With HSE06, we obtain for monoclinic Ti2Na2O5 (C2/m, No. 12) a computed lowest direct bandgap of 4.889 eV.

With HSE06, we obtain for rhombohedral SnIn2MgO6 (R3, No. 146) (ε_[1-100] = +1%, uniaxial) a computed lowest direct bandgap of 3.475 eV.

With DD-RSH-CAM, we obtain for monoclinic ZrNa2O3 (C2/c, No. 15) a computed lowest direct bandgap of 7.418 eV.

With HSE06, we obtain for tetragonal RbCl2F (P4/mmm, No. 123) (ε_[100] = +0.5%, uniaxial) a computed lowest direct bandgap of 4.217 eV, a strain energy of 0.053 meV/atom and a tension-positive uniaxial stress of 0.120 GPa.

Calculations on orthorhombic Zn3Cd2S3Se2 (Imm2, No. 44) (biaxially strained by +3% in the (010) plane) with PBEsol yield a computed lowest direct bandgap of 0.849 eV.

With HSE06, we obtain for Ca4GeTe5 (I4) a computed lowest direct bandgap of 2.615 eV and a hole effective mass m_h* harmonically averaged over directions of 0.660 mₑ.

As measured, Be3N2 (Ia-3) has a band gap of 3.8 eV (film, ellipsometry). Calculations on hexagonal Be3N2 with DD-RSH-CAM yield a computed lowest direct bandgap of 6.971 eV.

Calculations on tetragonal Al3Ga2Sb5 (I-4m2, No. 119) with M06 yield a computed lowest direct bandgap of 1.646 eV.

Calculations on KNaMg2Sn4O10F2 (C2/m) with HSE06 yield a computed lowest direct bandgap of 3.756 eV.

Calculations on Mg3Cd3S4Te2 (P3m1) with HISS yield a computed lowest direct bandgap of 1.707 eV and a hole effective mass m_h* harmonically averaged over directions of 0.488 mₑ.

With evGW0@r²SCAN, we obtain for trigonal IrLiS2 (P-3m1, No. 164) a computed lowest direct bandgap of 2.197 eV.

Calculations on Cd5Hg3S8 (P3m1) (-2% biaxial strain in the (0001) plane) with r²SCAN50 yield a computed lowest direct bandgap of 3.660 eV.

Calculations on orthorhombic Ag4BrCl3 (Amm2, No. 38) with HSE06 yield a computed lowest direct bandgap of 2.407 eV.

Experimentally, AlAgS2 (chalcopyrite, I-42d) has a band gap of 3.13 eV. With LDA, we obtain for trigonal AlAgS2 (P3m1, No. 156) a computed lowest direct bandgap of 1.679 eV.

With HSE06, we obtain for CdPbF6 (R-3) (remark: doubtful: it relaxed to a cell whose proportions differ from the given one's by over 8%) a computed lowest direct bandgap of 4.264 eV.

Calculations on NaLiTa2S4 (P-3m1) (-1.5% biaxial strain in the (0001) plane, other dimensions held) with DD-PBE0 yield a computed lowest direct bandgap of 2.024 eV.